Calculations on Heusler InNi2Ti (ε_biax = +0.75% in the (001) plane) with MACE-MPA-0 (machine-learned potential) yield a volume of 14 Å³ per atom.

With PET-OMat-S (machine-learned potential), we obtain for TiSiO4 (Cmmm) a lowest optical phonon at the zone centre (negative if imaginary) of 86.89 cm⁻¹.

Calculations on Si5CGe4 (Imm2) with GFN1-xTB (tight binding) yield a bulk modulus of 87 GPa.

With SevenNet-l3i5+D3(BJ) (machine-learned potential), we obtain for Al2PAs (R3m) (uniaxial strain ε = -1.5% along [11-20]) an energy relative to the unstrained cell of 1.529 meV/atom and a uniaxial stress, positive in tension of -1.528 GPa.

With rigid-ion Morse (force field), we obtain for ScAlO3 (Cm) a lowest optical phonon at the zone centre (negative if imaginary) of -40.75 cm⁻¹.

Calculations on Ta2Si (I4/mcm) with PBEsol yield a lattice constant a of 6.141 Å, a lattice constant c of 5.038 Å, a density of 13.63 g/cm³, a mean distance to the nearest neighbour of 2.587 Å, a shortest distance from Si to its first shell of neighbours of 2.519 Å and a longest distance from Si to its first shell of neighbours of 2.621 Å. When Ta2Si (I4/mcm) is measured, a = 6.157, c = 5.039 Å (Al2Cu type, tetragonal) and the density is 13.54 g/cm³ (X-ray).

With MS2, we obtain for an ultrathin sheet of MoWS4 (+2% in-plane uniaxial strain perpendicular to the shortest lattice vector) an ionization potential of 5.9 eV.

With PW91, we obtain for an ultrathin sheet of Mn2P2S3Te3 (biaxial in-plane strain ε = +2%) a density of states within about 0.2 eV of the Fermi level of 0.356 states/eV per atom, a spin polarisation near the Fermi level of 53.56 % and a largest spin moment on one atom of 4.087 μB.

With PBE+rVV10L, we obtain for GaSrGeH (P3m1) a calculated band gap of 0.3 eV.

Calculations on ZnMgO2 (R-3m) (uniaxial strain ε = -1.2% along [0001]) with PBEsol (remark: doubtful) yield a hole mass (harmonic mean over directions) of 1.090 m_e.

With SevenNet-l3i5 (machine-learned potential), we obtain for NiSi2 (Fm-3m) (ε_biax = +1% in the (111) plane) a volume of 13 Å³ per atom. As measured, unstrained NiSi2 (Fm-3m) has a volume of 13.17 Å³/atom (diffraction).

Calculations on dwornikite (H2NiSO5) (uniaxial strain ε = -1% along [001]) with PBE yield a net moment of 0.2 μB per atom.

Calculations on AlInS3 (P6_3/mmc) with SevenNet-0 (machine-learned potential) (remark: without LO-TO splitting) yield a top optical phonon of 388 cm⁻¹.

Calculations on tetragonal TiBaO3 (ε_biax = +2% in the (110) plane) with GW (G0W0 from PBE) yield a calculated band gap of 3.3 eV. When unstrained TiBaO3 (tetragonal, P4mm) is measured, the band gap is 3.2 eV.

With MACE-MPA-0+D3(BJ) (machine-learned potential), we obtain for Ga3AsSb2 (I-4m2) (-1.2% uniaxial strain along [001]) a volume of 27 Å³ per atom.

With PBE, we obtain for CuPt-ordered Ga2PAs (R3m) (ε_biax = +1.5% in the (11-20) plane) an energy relative to the unstrained cell of 4.659 meV/atom and a mean in-plane stress, positive in tension of 2.208 GPa.

Calculations on MgHgS2 (P3m1) (uniaxial strain ε = +2% along [0001]) with SevenNet-l3i5 (machine-learned potential) yield a volume of 25 Å³ per atom.

Calculations on TiWVC2 (R3m) with r2SCAN yield a density of 9.149 g/cm³, a mean distance to the nearest neighbour of 2.094 Å, a lattice constant a of 3.011 Å, a lattice constant c of 21.27 Å and a mean distance from the V site to its 6 nearest neighbours of 2.113 Å.

Calculations on BiSb (P2/m) with PBEsol yield a shortest distance from Sb to its first shell of neighbours of 2.925 Å and a longest distance from Sb to its first shell of neighbours of 3.503 Å.

Calculations on Ga3P2N (Cmc21) (+2.4% uniaxial strain along [001]) with vdW-DF-cx yield a mean electron mass of 0.11 electron masses.

Calculations on Ga3AlSbP3 (R3m) with GFN1-xTB (tight binding) yield a shear modulus (Hill average) of 31.32 GPa, a Young's modulus (Hill average) of 81.44 GPa, an elastic constant C11 of 114.2 GPa, an elastic constant C12 of 46.70 GPa, an elastic constant C13 of 42.49 GPa and an elastic constant C33 of 118.9 GPa.

Calculations on PbCsBr3 (Amm2) (uniaxial strain ε = +2.4% along [010]) with PBEsol yield a hole mass (harmonic mean over directions) of 0.210 m_e, an energy relative to the unstrained cell of 1.696 meV/atom and a uniaxial stress, positive in tension of 0.673 GPa. Experimentally, unstrained PbCsBr3 (Pnma) has a hole mass of 0.24 m_e (single crystal, angle-resolved photoelectron spectroscopy).

With RPBE, we obtain for AlB5N6 (P31m) a calculated smallest direct gap of 5.233 eV.

Calculations on CdSnTe2 (R3m) (strained +1.5% in shear between [1-100] and [11-20]) with HSE06@PBE (remark: doubtful: the step to a band edge, which was taken from another method's bands, may not hold here) yield a calculated smallest direct gap of 0.231 eV.